Calculated properties

BaPb3S4 (Cmmm) was studied in PET-OMAD-S (machine-learned potential), where its ΔEf equals -0.93 eV/atom. Within DFT-LDA, cubic Ba2ZrPdO6 (Fm-3m) (remark: doubtful: it includes the strain energy of another functional's geometry) is found to have a ΔEf of -2.74 eV/atom. Within r2SCAN+D3(BJ), Ga2SeSTe (Cc) (remark: doubtful: it includes the strain energy of another functional's geometry) is found to have a ΔEf of -0.68 eV/atom. Within r2SCAN meta-GGA, orthorhombic SnPb2SiO8 (Immm) is found to have a ΔEf of -1.57 eV/atom. Within HSE06 hybrid DFT, cubic CaMgIn2 (Fm-3m) is found to have a ΔEf of -0.33 eV/atom. Ca2Y4Pt5Au (I4/mmm) was studied in DFT (PBEsol), where its ΔEf equals -1.02 eV/atom. rhombohedral LiCdP (R-3m) was studied in DFT (PBEsol), where its ΔEf equals -0.42 eV/atom. Within HSE06 hybrid DFT, tetragonal Cs2TeBr4I2 (I4/mmm) is found to have a ΔEf of -1.13 eV/atom. Experimentally, Mg2SiO4 (Fd-3m) has a formation enthalpy of -2130 kJ/mol, or -3.15 eV/atom (298.15 K). Within r2SCAN+D3(BJ), Mg2SiO4 (Fd-3m) is found to have a ΔEf of -3.08 eV/atom. rhombohedral LiClF2 (R-3m) was studied in RPA@r2SCAN, where its ΔEf equals -1.67 eV/atom. Within N12, A15 Ti3Au is found to have a ΔEf of -0.31 eV/atom. Within rVV10, LaYSe3 (Fdd2) (remark: doubtful: it includes the strain energy of another functional's geometry) is found to have a ΔEf of -1.89 eV/atom. Within r2SCAN+D3(BJ)-ATM, monoclinic Sr4TiSnO8 (C2/m) is found to have a ΔEf of -3.04 eV/atom. Within r2SCAN meta-GGA, LiAgGa2Se4 (I-42m) is found to have a ΔEf of -0.77 eV/atom. BeCd3Te4 (Cm) was studied in DFT (PBEsol), where its ΔEf equals -0.34 eV/atom. monoclinic BaCaSiS4 (P21/m) was studied in r2SCAN meta-GGA, where its ΔEf equals -1.85 eV/atom.